Compound & Symmetry & experiment & Theory & Remark & ω_max(Γ) [cm⁻¹] \\
\hline
ordered MoSe1.5S0.5 & P3m1, no. 156 & - & r²SCAN+rVV10 & without LO-TO splitting & 437 \\
barium chromate(VI) (BaCrO4) & P21/c, no. 14 & - & DFT (r2SCAN) & without LO-TO splitting & 955 \\
MgGe2Te3 & Immm, no. 71 & - & r²SCAN+rVV10 & has imaginary modes; without LO-TO splitting & 191 \\
Fr2AgCmCl6 & Fm-3m, no. 225 & - & r²SCAN+rVV10 & without LO-TO splitting & 296 \\
Ba3Fe2O5Br2 & I213 & - & r²SCAN+U & has imaginary modes; without LO-TO splitting & 756 \\
K2NiF4-type K2MgF4 & - & - & DFT (r2SCAN) & without LO-TO splitting & 495 \\
Sr3YCoO6 & R-3c & - & r²SCAN+U & without LO-TO splitting & 585 \\
Cs2SrCd2Te4 & C2/m & - & r²SCAN+rVV10 & without LO-TO splitting & 163 \\
La3SbO4Cl4 & Pmm2, no. 25 & - & DFT (r2SCAN) & without LO-TO splitting & 518 \\
KLaSiS4 & P21/m & - & r²SCAN+rVV10 & has imaginary modes; without LO-TO splitting & 566 \\
ordered Ba0.5Sr0.5AgP & P-3m1, no. 164 & - & r²SCAN+rVV10 & without LO-TO splitting & 237 \\
orthorhombic stannous tungstate & - & highest zone-centre phonon 778 cm⁻¹ (powder, micro-Raman spectroscopy) & DFT (r2SCAN) & has imaginary modes; without LO-TO splitting & 975 \\
scandium sesquitelluride (Sc2Te3) & P-31c, no. 163 & - & r²SCAN+rVV10 & without LO-TO splitting & 281 \\
CoMn3O8 & R-3m & - & r²SCAN+U+rVV10 & without LO-TO splitting & 637 \\
Cu2MnInS4 & I-42m, no. 121 & - & DFT (r2SCAN) & without LO-TO splitting & 339 \\
SnS2O6F2 & P21/c, no. 14 & - & r²SCAN+rVV10 & without LO-TO splitting & 1332 \\
caesium hexafluorozirconate (Cs2ZrF6) & P-3m1, no. 164 & - & DFT (r2SCAN) & without LO-TO splitting & 569 \\
MgMnS2 & R3m & - & DFT (r2SCAN) & without LO-TO splitting & 346 \\
Ba3Zr2O7 & I4/mmm & - & DFT (r2SCAN) & without LO-TO splitting & 660 \\
HgPdP2O7 & C2/c & - & DFT (r2SCAN) & without LO-TO splitting & 1179 \\
TiV3N4 & Pm-3m, no. 221 & - & DFT (r2SCAN) & has imaginary modes; without LO-TO splitting & 570 \\
SrCaCo(PO4)2 & P-1 & - & PBEsol+U & without LO-TO splitting & 1113 \\
CaNiP4O12 & C2/c, no. 15 & - & r²SCAN+U & without LO-TO splitting & 1332 \\
Ca3Pd & Pnma, no. 62 & - & DFT (r2SCAN) & without LO-TO splitting & 209 \\
CaNiCoF6 & P42nm & - & r²SCAN+U & without LO-TO splitting & 506 \\
Fe2Cr(PO4)3 & R-3c, no. 167 & - & r²SCAN+U & without LO-TO splitting & 1211 \\
palladium(II) disulfate (PdS2O7) & P21/c, no. 14 & - & DFT (r2SCAN) & without LO-TO splitting & 1294 \\
La3SiN4F & Pnma, no. 62 & - & DFT (r2SCAN) & without LO-TO splitting & 853 \\
vanadia (V2O5) & Pbam, no. 55 & V2O5 (layered V2O5 (PDF 41-1426), Pmmn): highest zone-centre phonon 996 cm⁻¹ (powder, operando Raman spectroscopy) & DFT (r2SCAN) & without LO-TO splitting & 1049 \\
BiTeS & C2/m, no. 12 & - & r²SCAN+rVV10 & has imaginary modes; without LO-TO splitting & 275 \\
Ca2MnTa2O8 & C2/c, no. 15 & - & r²SCAN+U & without LO-TO splitting & 798 \\
rock-salt KBr & Fm-3m & KBr (Fm-3m): highest zone-centre phonon 115 cm⁻¹ (film, far-infrared transmission) & r²SCAN+rVV10 & without LO-TO splitting & 125 \\